Simulation summary

When tetragonal ZnC4O4 (space group I-4) is calculated with DD-r2SCANH with spin-orbit coupling, the bandgap difference (lowest direct − fundamental, DD-r2SCANH) is 0.40 eV. We ran DFT-PBEsol on Rb3NaPb4O6 (space group R3) (compare: mixture) and found that its V_0 (PBEsol) is 22.23 Å3/atom and its E_f (PBEsol) is -1.228 eV/atom. We ran rev-vdW-DF2 on trigonal AlSbI (space group P-3m1) and found that its ΔE_f is -0.32 eV/atom. When LaAcO2Te (space group I4mm) is calculated with DFT-r2SCAN, the electron effective mass is 0.67 m₀. We ran PBEsol with the coupling to phonons on orthorhombic Pb3Bi (space group Cmcm) and found that its Sommerfeld coefficient is 11.21 mJ/(mol K²). We ran DFT-r2SCAN on cubic Ti3PdO (space group Pm-3m) and found that its maximum on-site magnetic moment is 0.21 μB, its net magnetization is 0.17 T, its Fermi-level spin polarization magnitude is 52 % and its ferromagnetic stabilization energy relative to the lowest competing magnetic order is 13 meV per magnetic atom. When LiCaAlF6 (LiCAF) is calculated with DFT-r2SCAN, the magnetic moment is 0.00 μB/atom. When hexagonal KCuTe (space group P6_3/mmc) is calculated with DFT-r2SCAN, the volume per atom is 28.6 Å3/atom. In the lab, it shows a volume of 28.57 Å³/atom (diffraction). When hexagonal Li3CaCu2 (space group P6/mmm) is calculated with DFT-r2SCAN, the ΔE_f is 0.03 eV/atom. When trigonal LuCuSeS (space group P3m1) is calculated with DFT-r2SCAN, the calculated band-gap energy is 1.47 eV. When monoclinic InSnF3 (space group C2/m) is calculated with DFT-r2SCAN, the ρ_calc is 4.61 g cm⁻³ and the cohesion energy is 3.83 eV/atom. When rhombohedral WSi2N4 (space group R3m) is calculated with DD-r2SCANH with spin-orbit coupling, the bandgap difference (lowest direct − fundamental, DD-r2SCANH) is 0.15 eV. When orthorhombic MgSiN2 (space group Pna2_1) (temperature: 300) is calculated with r2SCAN+rVV10, the phonon thermal conductivity κ_ph in the direction where it is highest, from the Boltzmann equation with r2SCAN at 300 K is 62.80 W m-1 K-1, the average lattice thermal conductivity κ_L at 300 K without isotope scattering (Boltzmann transport equation, r2SCAN) is 62.16 W m-1 K-1, the four-phonon contribution to the total scattering rate of heat-carrying phonons at 300 K (BTE, r2SCAN) is 2 % and the phonon mean free path at 50% cumulative lattice thermal conductivity at 300 K (BTE, r2SCAN) is 218.1 nm. We ran DFT-r2SCAN on CoVO4 (space group Cmmm) and found that its ΔE_f is -1.92 eV/atom. We ran DFT-r2SCAN on monoclinic Cu3MgS8 (space group P2_1) and found that its volume per atom is 17.0 Å3/atom. We ran optB86b-vdW on tetragonal Sr4Sb4I3 (space group I4/mmm) and found that its ΔE_f is -1.13 eV/atom. We ran r2SCAN+rVV10 on tetragonal Mg2Pd (space group I4/mmm) and found that its ΔE_f is -0.49 eV/atom. We ran vdW-DF-cx on rhombohedral BiAsF6 (space group R3) and found that its polar well depth is 47.7 meV atom⁻¹ and its polarisation switching energy barrier E_b is 47.7 meV atom⁻¹. When orthorhombic ZnGa2As3H3Se (space group Cmc2_1) is calculated with DFT-r2SCAN, the volume per atom is 19.3 Å3/atom. When tetragonal NaRuO4 (space group I4_1/a) is calculated with r2SCAN+rVV10, the magnetic moment is 0.00 μB/atom. We ran DFT-HSE06 on Cs2CuTiCl6 (space group I4/mmm) and found that its volume per atom is 27.0 Å3/atom. We ran r2SCAN, of the electrons alone, at long wavelengths on monoclinic SrMg2Ga2N4 (space group Cm) and found that its real part of the refractive index is 2.341 and its double refraction is 0.045. We ran DFT-r2SCAN on trigonal SrLa4Ti4O15 (0001) (space group P3c1) and found that its γ_surf is 0.97 J m⁻². We ran isotropic Eliashberg theory in PBEsol on Pt2NbAl (space group P63/mmc) and found that its superconducting T_c within the isotropic approximation to Eliashberg theory is 1.3 K.